Simulation summary

tetragonal TaVSe<sub>5</sub> in I4mm, No. 107, at a pressure of 4 GPa; r2SCAN; unit-cell edge length a 6.617 angstrom; c lattice constant 10.73 angstrom; theoretical density 4.431 g/cm^3; avg. NN distance r<sub>NN</sub> 2.292 angstrom; average distance from the Se site to its 2 nearest neighbors 2.354 angstrom
trigonal HfCrSb<sub>2</sub> in P-3m1, No. 164, -1% equibiaxial strain in (0001); PBEsol; unit-cell edge length a 3.953 angstrom; c lattice constant 6.347 angstrom; theoretical density 9.162 g/cm^3; avg. NN distance r<sub>NN</sub> 2.731 angstrom; minimum distance from Hf to its nearest neighbors 2.890 angstrom; maximum first-shell Hf–neighbour separation r<sub>max</sub> 3.173 angstrom
trigonal Ga<sub>2</sub>AlAsSb<sub>2</sub> in P3m1, No. 156; PBEsol; unit-cell edge length a 4.220 angstrom; c lattice constant 10.35 angstrom; theoretical density 5.046 g/cm^3; avg. NN distance r<sub>NN</sub> 2.549 angstrom
Cu4In3Sn in Pmm2, +1.2% uniaxial strain along [001]; r2SCAN; unit-cell edge length a 3.497 angstrom; unit-cell parameter b 4.084 angstrom; c lattice constant 9.926 angstrom; theoretical density 8.403 g/cm^3; avg. NN distance r<sub>NN</sub> 2.638 angstrom; minimum distance from Sn to its nearest neighbors 2.752 angstrom
hexagonal WN in P-6m2, No. 187; PBEsol; unit-cell edge length a 2.845 angstrom; c lattice constant 2.882 angstrom; theoretical density 16.27 g/cm^3; avg. NN distance r<sub>NN</sub> 2.185 angstrom; minimum distance from N to its nearest neighbors 2.185 angstrom; maximum first-shell N–neighbour separation r<sub>max</sub> 2.185 angstrom [measured: a = 2.893, c = 2.826 Å (delta, hexagonal), density = 15940 kg/m³ (hexagonal)]
α-PbO2-type SnO2 in Pbcn, -2.25% uniaxial strain along [100]; r2SCAN; unit-cell edge length a 4.625 angstrom; unit-cell parameter b 5.800 angstrom; c lattice constant 5.277 angstrom; theoretical density 7.072 g/cm^3; avg. NN distance r<sub>NN</sub> 2.033 angstrom; minimum distance from Sn to its nearest neighbors 2.033 angstrom [measured: SnO2 (Pbcn): a = 4.714, b = 5.727, c = 5.214 Å (powder, X-ray diffraction, on the paper's own axes); unstrained SnO2 (cassiterite, P42/mnm): density = 6.99 g/cm³ (gem-quality mineral)]
CoPtNi3Al3 in Pm; PBEsol; unit-cell edge length a 6.266 angstrom; unit-cell parameter b 2.769 angstrom; c lattice constant 6.271 angstrom; theoretical density 8.937 g/cm^3; avg. NN distance r<sub>NN</sub> 2.439 angstrom; angle β between the conventional lattice vectors a and c 119.2 °
orthorhombic LuAlO<sub>3</sub> in Imma, No. 74; r2SCAN; unit-cell edge length a 5.167 angstrom; unit-cell parameter b 7.409 angstrom; c lattice constant 5.190 angstrom; theoretical density 8.355 g/cm^3; avg. NN distance r<sub>NN</sub> 1.946 angstrom [measured: LuAlO3 (perovskite, Pnma): density = 8.34 g/cm³ (single crystal)]